According to BEEF-vdW, Al₄Co₂RhRu (space group #139) has an elastic stiffness constant C33 of 333.3 GPa, an elastic stiffness constant C44 of 125.5 GPa, a polycrystalline Poisson's ratio ν (Hill average) of 0.237, an aggregate compressional wave velocity VP of 6.969 km s⁻¹, an aggregate shear-wave velocity VS of 4.091 km s⁻¹ and a Debye characteristic temperature from elastic data of 579.2 K.
When unstrained CsPbI3 (phase not stated) is measured, the refractive index is 2.46 (at 435 nm). At the r2SCAN level, CsPbI3 (space group Cmcm) (+1.6% biaxial strain in the (001) plane, other dimensions held) shows a strong-absorption onset (α = 10 μm⁻¹) of 3.002 eV, a reflectance (589 nm) of 16.61 %, an index of refraction at 589 nm of 2.376, an extinction coefficient k at 589 nm of 0.000, an index of refraction at 193 nm of 1.827 and an extinction coefficient k at 193 nm of 0.602.
According to PBEsol, TlTe₂ (space group #12) has a density of states within about 0.2 eV of the Fermi energy of 0.167 states/eV per atom.
According to rMS-RPBEl, MnP-type MoAs (space group Pnma) (+2.25% shear strain between [001] and [010]) has a density of states within about 0.2 eV of the Fermi energy of 0.547 states/eV per atom.
According to PBEsol, Y₄Ce₄Ba (space group #139) (remark: without LO-TO splitting) has a highest Γ-point phonon frequency of 136 cm^-1.
At the PBEsol level, Ga₄CoRuSc₃ (space group #174) ((0001)-plane biaxial strain: -1.6%) shows a density of states within about 0.2 eV of the Fermi energy of 0.594 states/eV per atom, a ΔE vs. the undeformed cell of 4.958 meV atom⁻¹ and an average in-plane stress (tensile positive) of -2.923 GPa.
In the lab, unstrained RuLuBa2O6 (Fm-3m) shows an ordered moment of 2.06 μB (powder, for Ru, neutron diffraction). According to PBEsol, RuLuBa₂O₆ (space group #123) (lattice parameters set to Sr₂LuRuO₆ values) has a density of states within about 0.2 eV of the Fermi energy of 0.417 states/eV per atom and a maximum local spin moment of 1.464 μB.
According to PET-OMat-S (machine-learned potential), Cu₂Ta (space group #71) (remark: doubtful: it relaxed to a cell whose proportions differ from the given one's by over 8%; without LO-TO splitting) has a highest Γ-point phonon frequency of 207 cm^-1.
In the lab, ZnMoO4 (P2/c) shows a band gap of 3.22 eV (wolframite). According to HSE06, ZnMoO4 (space group P2/c) has a calculated lowest direct band-gap energy E_dir of 3.737 eV and a median photon energy of the optical transitions of 7.957 eV.
At the r2SCAN level, CuCN₂ (space group #194) shows a density of states within about 0.2 eV of the Fermi energy of 0.700 states/eV per atom.
At the r2SCAN+rVV10 level, MnTaSe3 (space group P21/m) (at 4 GPa) shows a total magnetic moment per atom of 0.00 μ_B/atom.
At the HSE06+D3 level, HfTiSnS6 (space group R-3) (R-3 order with 0% unlike pairs) shows a density of 4.486 g/cm^3, an average nearest-neighbor distance of 2.486 angstrom, a unit cell dimension a of 6.178 angstrom and a c-axis lattice parameter of 36.11 angstrom.
According to r2SCAN+D3(BJ), Zr₄S₄Se₃Te (space group #156) has a density of states within about 0.4 eV of the Fermi energy of 0.217 states/eV per atom.
At the BLYP level, Zn₅CuO₆ (space group #156) (remark: doubtful: the smearing may have much effect on the result) shows a maximum local spin moment of 0.000 μB.
At the HLE16 level, Tl₂SCl₄Br₂ (space group #139) shows a hole effective mass mh* harmonically averaged over directions of 2.709 m_0.
At the LDA level, Hf₂Si (space group #140) shows a volume per atom of 17.7 Å3/atom.
According to LDA, PtSeO₄ (space group #63) has a lowest zone-centre optic mode frequency (negative when imaginary) of 73.66 cm^-1.
At the optB86b-vdW level, FeLi₄N₂ (space group #71) (remark: doubtful: it includes the strain energy of another functional's geometry) shows a formation enthalpy of -0.35 eV per atom.
At the r2SCAN+D3(BJ) level, HfTa₂S₂Se₄ (space group #156) (at 2 GPa) shows a change in cell volume of -4.497 %.
At the PET-MAD-S 1.6 (machine-learned potential) level, LaIrAg (space group Imma) shows a Voigt–Reuss–Hill shear modulus of 22.49 GPa, a VRH Young's modulus of 63.12 GPa, a polycrystalline Poisson's ratio ν (Hill average) of 0.403, an aggregate compressional wave velocity VP of 3.412 km s⁻¹, an aggregate shear-wave velocity VS of 1.376 km s⁻¹ and a Debye characteristic temperature from elastic data of 169.6 K.
At the MS1 level, Sc₂MgN (space group #194) (+3% (0001) biaxial strain, out-of-plane dimension fixed) shows a density of states within about 0.2 eV of the Fermi energy of 0.910 states/eV per atom.
At the DD-r2SCANH level, Bi₂Ge₂O₇ (space group #227) (uniaxial strain ε = +1.2% along [001]) shows a calculated Eg of 4.21 eV.
According to r2SCAN, NiV2Si2 (space group P4/mbm) (remark: doubtful: two programs disagree under PBEsol) has an extinction coefficient k at 589 nm of 3.102.
According to MACE-MPA-0 (machine-learned potential), InPd4NiSn2 (space group Amm2) has a lowest zone-centre optic mode frequency (negative when imaginary) of 46.49 cm^-1.
At the PET-MAD-S 1.6 (machine-learned potential) level, InPd₂RuMg₃Ge₂ (space group #38) shows a Voigt–Reuss–Hill shear modulus of 43.88 GPa, a VRH Young's modulus of 113.9 GPa, a polycrystalline Poisson's ratio ν (Hill average) of 0.298, an aggregate compressional wave velocity VP of 4.623 km s⁻¹, an aggregate shear-wave velocity VS of 2.481 km s⁻¹ and a Debye characteristic temperature from elastic data of 322.4 K.
At the CHGNet 0.3.0 (machine-learned potential) level, SrRuFeO6 (space group P-31c) (-3% biaxial strain in the (0001) plane) shows a ΔE vs. the undeformed cell of 8.866 meV atom⁻¹ and an average in-plane stress (tensile positive) of -3.772 GPa.
According to PET-OMat-S (machine-learned potential), Cu₂ZrSb (space group #194) has a formation enthalpy of -0.17 eV per atom.
At the PBE0 level, ZnSb2Te (space group R3m) shows a calculated lowest direct band-gap energy E_dir of 0.869 eV.
At the DD-RSH-CAM level, TaMg₂N₃ (space group #15) (uniaxial strain ε = -0.75% along [010]) shows a calculated Eg of 3.06 eV.
According to OFR2, C₆Al₂Cl₁₀N₂S₄ (space group #2) (at 6 GPa) has a calculated lowest direct band-gap energy E_dir of 1.016 eV.
According to PBEsol, Pd₂La₂O₇ (space group #227) has an elastic stiffness constant C44 of 87.80 GPa, a polycrystalline Poisson's ratio ν (Hill average) of 0.318, an aggregate compressional wave velocity VP of 6.289 km s⁻¹, an aggregate shear-wave velocity VS of 3.248 km s⁻¹ and a Debye characteristic temperature from elastic data of 461.1 K.
According to PBEsol, FeCaSrN₂ (space group #12) has a hole effective mass mh* harmonically averaged over directions of 0.907 m_0 and a maximum local spin moment of 2.073 μB.